First-principles data

PBEsol gives defect chalcopyrite HgGa2Se4 (I-4) a Debye temperature from elastic constants of 204.8 K.
optB88-vdW predicts that B2 YRh (Pm-3m) has a mean atomic volume of 20.0 Å³ per atom. Experimentally, it has a volume of 19.77 Å³/atom (diffraction).
MACE-MPA-0 (machine-learned potential) predicts that TiAgNiAl (P4mm) has a G_Hill of 49.38 GPa, an E_Hill of 130.6 GPa, a C11 of 156.2 GPa, a C12 of 94.35 GPa, a C13 of 106.6 GPa and a C33 of 188.5 GPa.
PBEsol predicts that hexagonal TaVN2 (P-6m2) (lattice fixed to that of TaNbN2) has a ⟨d_NN⟩ of 2.196 Å and a mean bond length between the V site and its 6 nearest neighbours of 2.175 Å.
PBEsol predicts that Cr3Si-type Ta3Si has a ρ of 14.51 g/cm3, a ⟨d_NN⟩ of 2.612 Å, a lattice parameter along the a axis of 5.074 Å and a mean bond length between the Ta site and its 14 nearest neighbours of 2.949 Å. When Ta3Si (PTi3 type, P42/n) is measured, the density is 14.11 g/cm³.
PBEsol predicts that LaSnPb2 (P4/mmm) has a ρ of 9.869 g/cm3, a ⟨d_NN⟩ of 3.414 Å, a lattice parameter along the a axis of 4.829 Å, a c of 4.850 Å, an average distance from Pb to its 12 nearest neighbors of 3.419 Å and an average distance from Sn to its 12 nearest neighbors of 3.419 Å.
PBEsol predicts that face-centered cubic Au has a DOS within ~0.4 eV of E_F of 0.304 states/eV per atom, a G_Hill of 24.26 GPa, an E_Hill of 69.58 GPa, a C11 of 193.7 GPa, a C12 of 166.0 GPa and a C44 of 35.31 GPa. In the lab, Au (Fm-3m) shows a shear modulus of 28.5 GPa (polycrystal, hard-drawn), a Young's modulus of 81 GPa (fcc), a C11 of 192.9 GPa (fcc, single crystal, 298 K, adiabatic), a C12 of 164.5 GPa (single crystal) and a C44 of 42 GPa (fcc).
LDA predicts that tetragonal ordered Zn0.5Cd0.5O (P4/mmm) (remark: doubtful: the cell and its end members may not have kept one structure) has a ΔH_mix relative to CdO (Fm-3m) and ZnO (Fm-3m) of 125.0 meV per atom.
PBE0@PBE gives tetragonal ordered Ga0.25Al0.75As (P-4m2) a computed minimum direct band gap of 2.711 eV. In the lab, Ga0.25Al0.75As (alloy, F-43m) shows a smallest direct gap of 2.42 eV (300 K, Schottky barrier photoresponse).
PET-OMAD-S (machine-learned potential) predicts that L21 YCu2In has a mean atomic volume of 17.5 Å³ per atom. Measurements on it find a volume of 17.98 Å³/atom (diffraction).
HSE06 predicts that antifluorite Na2Se has a computed bandgap energy of 3.02 eV.
GFN1-xTB (tight binding) gives wurtzite GaN (P63mc) (-1% biaxial strain in the (0001) plane) a mean atomic volume of 12.8 Å³ per atom. When unstrained GaN (P63mc) is measured, the volume is 11.52 Å³/atom (diffraction).
PBEsol gives rhombohedral NaP3 (R-3m) a mean atomic volume of 30.4 Å³ per atom.
LDA predicts that L12 Ni3Ge (Pm-3m) has an enthalpy of formation of -0.35 eV per atom. When it is measured, the formation enthalpy is -117 kJ/mol.
r2SCAN gives rhombohedral TaGeC2 (R3m) a DOS within ~0.2 eV of E_F of 0.312 states/eV per atom and an average electron speed at the Fermi level of 4.623 10⁵ m/s.
r2SCAN predicts that L12 ScAl3 has a mean atomic volume of 17.0 Å³ per atom.